Simulation summary

With GGA-PBE, we obtain for monoclinic InP2N3 in Cm, monoclinic a volume of 14.9 Å³/atom.

As measured, HgSO4 (Pmn21) has a volume of 12.59 Å³/atom (diffraction). With MACE-MPA-0 (machine-learned potential), we obtain for orthorhombic HgSO4 in Pmn21, orthorhombic a volume of 13.8 Å³/atom.

Calculations on AlZnInO4 in R3m with GGA-PBE yield a volume of 11.7 Å³/atom.

Calculations on rhombohedral InNaH4 in R-3m, rhombohedral with GGA-PBE yield a volume of 11.6 Å³/atom.